Calculated properties

W2MoReS8 (space group P3m1), +0.8% biaxial strain in the (11-20) plane / PBE+D3(BJ) / volume: 17.4 Å³/atom
GeSe, sheet / r2SCAN meta-GGA / ionization energy: 4.28 eV
ruthenium (space group No. 229) / DFT (PBE) (remark: doubtful: the cell is unstable against strain in DFT) / elastic constant C11: 52.71 GPa / elastic constant C12: 397.3 GPa / elastic constant C44: 178.2 GPa
lanthanum aluminate (space group No. 74), 4 GPa / DFT (PBEsol) / mean electron effective mass: 0.60 m_e
CoNi4Si10 (space group R-3m) / SevenNet-0 (machine-learned potential) / lowest optical phonon at the zone centre (negative if imaginary): 36.19 cm⁻¹
marcasite-type FeSe2 (space group Pnnm), +2% biaxial strain in the (010) plane / r2SCAN meta-GGA / energy relative to the unstrained cell: 12.10 meV/atom / mean in-plane stress, positive in tension: 5.749 GPa
TiSiC₂ (space group No. 156), ordering with P3m1 symmetry, 12% of pairs unlike / PET-OMAD-S (machine-learned potential) / energy relative to the P3m1 order with 25% unlike pairs: -21.70 meV/atom
zinc silicon nitride (space group No. 156) / PBE+D2 / theoretical smallest direct gap: 0.730 eV
ordered W₀.₅Mo₀.₅Si₂ (space group No. 12), under uniaxial strain of +2% in the [100] direction / DFT (PBEsol) / energy relative to the unstrained cell: 7.803 meV/atom / uniaxial stress, positive in tension: 9.264 GPa
TiFe₂Co₂Ni₇ (space group No. 115), using the MnFe₂Co₂Ni₇ cell parameters / MS2 / density of states within about 0.4 eV of the Fermi level: 0.435 states/eV per atom / spin polarisation near the Fermi level: -30.52 % / largest spin moment on one atom: 3.039 μB
ordered Mg₀.₅Zn₀.₅O (space group No. 59), under uniaxial strain of +1.2% in the [001] direction / PET-OMAD-S (machine-learned potential) / energy relative to the unstrained cell: 1.067 meV/atom / uniaxial stress, positive in tension: 2.952 GPa
ordered In₀.₂₅Sc₀.₅Al₀.₂₅N (space group No. 115), -0.75% biaxial strain parallel to (001) / AM05 / theoretical smallest direct gap: 1.732 eV
AgTaO3 (space group Pm-3m), -2% biaxial strain in the (001) plane / HSE06@PBE / theoretical band gap: 3.40 eV
GeBi2Sb2Te7 (space group P3m1), +3% biaxial strain in the (0001) plane, other dimensions held / DFT-LDA / energy relative to the unstrained cell: 16.94 meV/atom / mean in-plane stress, positive in tension: 2.899 GPa
Na₃AlP₂ (space group No. 15), -4.5% biaxial strain parallel to (001), zero out-of-plane strain / GLLB-SC / mean electron effective mass: 0.55 m_e
GeSi₂N₄ (space group No. 6), +1% biaxial strain parallel to (001) / HSE06@PBE / theoretical band gap: 4.70 eV
HfNbC2 (space group Fd-3m) / MACE-MPA-0 (machine-learned potential) / volume: 11.9 Å³/atom
ordered Ta₀.₂Nb₀.₈N (space group No. 38), +0.8% biaxial strain parallel to (010) / DFT (PBEsol) / lattice constant a: 2.882 Å / lattice constant b: 2.919 Å / lattice constant c: 25.59 Å / density: 9.604 g/cm³ / mean distance to the nearest neighbour: 2.220 Å / shortest distance from Ta to its first shell of neighbours: 2.214 Å
HfNb₂VO₈ (space group No. 65), uniaxial [001] strain of +1.6%, laterally clamped / DFT (PBEsol) / net magnetic moment: 0.24 μB/atom
anatase-type ZrO2 (space group I41/amd) / GW (G₀W₀@PBE) / theoretical band gap: 5.65 eV; vs experiment: ZrO2 (phase not stated): band gap = 5.8 eV (gate oxide)
double perovskite Rb₂KScF₆ (space group No. 225) / DFT (PBE) / mean electron effective mass: 0.53 m_e
osbornite (titanium nitride), under uniaxial strain of -1.5% in the [001] direction / MEAM (force field) / energy relative to the unstrained cell: 4.292 meV/atom / uniaxial stress, positive in tension: -9.837 GPa
manganese metagermanate ilmenite / LAK (remark: doubtful: it includes the strain energy of another functional's geometry) / formation energy: -2.00 eV/atom
ordered Cd₀.₂Zn₀.₈S₀.₈Se₀.₂ (space group No. 160), -0.75% biaxial strain parallel to (0001) / DFT (PBEsol) / mean electron effective mass: 0.14 m_e
TaW (space group No. 129) / PET-OMAD-S (machine-learned potential) / formation energy: -0.06 eV/atom
GeC, sheet, +1.6% uniaxial strain along a shortest lattice vector, other dimensions held / GFN1-xTB (tight binding) / lowest optical phonon at the zone centre (negative if imaginary): 236.5 cm⁻¹
wurtzite zinc sulfide (space group No. 186) / optB88-vdW (remark: without LO-TO splitting) / highest zone-center phonon frequency: 331 cm-1; vs experiment: ZnS (F-43m): highest zone-centre phonon = 277 cm⁻¹ (Raman scattering at room temperature)
rock-salt strontium sulfide, +3.6% biaxial strain parallel to (110) / PBE+D3 / energy relative to the unstrained cell: 21.20 meV/atom / mean in-plane stress, positive in tension: 3.255 GPa
Sn2VSe6, sheet, +0.75% biaxial strain in its plane / r2SCAN meta-GGA / density of states within about 0.2 eV of the Fermi level: 0.380 states/eV per atom / spin polarisation near the Fermi level: 72.40 % / largest spin moment on one atom: 1.347 μB
Sr₂CaMoO₆ (space group No. 225), 2 GPa / DFT (PBEsol) / mean electron effective mass: 0.81 m_e
zirconium diselenide (space group No. 137) / DFT-LDA / density: 6.068 g/cm³ / mean distance to the nearest neighbour: 2.655 Å / lattice constant a: 4.559 Å / lattice constant c: 6.560 Å / mean distance from the Se site to its 2 nearest neighbours: 2.655 Å; vs experiment: ZrSe2 (P-3m1): density = 5.47 g/cm³
Al₂AsBi (space group No. 156) / PET-OMat-S (machine-learned potential) (remark: without LO-TO splitting) / highest zone-center phonon frequency: 329 cm-1